Simulation summary

TaSi3Ge4 in P-4m2, #115 was studied in GFN1-xTB (tight binding), where its elastic stiffness c33 equals 128.0 GPa and its elastic stiffness c44 equals 7.55 GPa.
Within PET-OMat-S (machine-learned potential), SnBi in I-4m2 (+3.6% biaxial strain in the (100) plane, other dimensions held) is found to have a frequency of the lowest Γ-point optical mode (negative values denote imaginary frequencies) of 34.78 cm^-1.
lutetium orthotantalate (LuTaO4) in P-4m2, #115 (at 10 GPa) was studied in PBEsol, where its (V − V0)/V0 equals -4.519 %.
Within PBE, gallium(III) phosphide (GaP) in R-3m, #166 is found to have an a of 3.883 angstrom, a unit-cell edge length c of 19.30 angstrom, a crystallographic density Dx of 3.982 g cm⁻³, a mean nearest-neighbour distance of 2.310 angstrom, a shortest Ga–neighbor distance in the first coordination shell of 2.403 angstrom and a largest Ga–ligand distance in the first coordination shell of 2.487 angstrom. Experiment gives GaP (zincblende, F-43m) a density of 4.14 g/cm³ (300 K).
AlGa2InS6 in Cm, #8 was studied in PBE, where its enthalpy of formation equals -0.67 eV/atom.
Within PBEsol, Cd3F2Br4 in I4/mmm is found to have a theoretical smallest valence-to-conduction band gap at the same k-point of 1.568 eV.
ordered TlBr0.5Cl0.5 in P4/mmm, #123 was studied in PET-MAD-S 1.6 (machine-learned potential), where its Voigt–Reuss–Hill shear modulus equals 8.83 GPa, its Young's modulus E in the Hill approximation equals 23.39 GPa, its elastic stiffness c11 equals 33.54 GPa, its elastic stiffness c12 equals 19.99 GPa, its elastic stiffness c13 equals 13.27 GPa and its elastic stiffness c33 equals 40.52 GPa.
Within r²SCAN, δ-tantalum mononitride is found to have a volume per atom of 10.7 Å3/atom. As measured, TaN (P6/mmm) has a volume of 11.31 Å³/atom (diffraction).
WRuO5 in Amm2, #38 was studied in PBE, where its a equals 3.762 angstrom, its unit-cell edge length b equals 3.945 angstrom, its unit-cell edge length c equals 12.43 angstrom, its crystallographic density Dx equals 6.567 g cm⁻³ and its mean nearest-neighbour distance equals 1.896 angstrom.
Within PBE, VNb4N5 in I4/mmm, #139 is found to have a volume per atom of 10.5 Å3/atom.
Within PBEsol, Bi2Sn2Ni3 in Cm, #8 (biaxial ε∥ = -1%, (010) plane) is found to have an a of 12.31 angstrom, a unit-cell edge length b of 4.149 angstrom, a unit-cell edge length c of 5.322 angstrom, a crystallographic density Dx of 10.52 g cm⁻³, a mean nearest-neighbour distance of 2.616 angstrom and a shortest Bi–neighbor distance in the first coordination shell of 2.621 angstrom.
Within PBE+D3(BJ), ZrTiS4 in P-3m1 (+2.4% biaxial strain in the (0001) plane) is found to have a perpendicular strain ε⊥ along the (0001) normal of -0.949 %.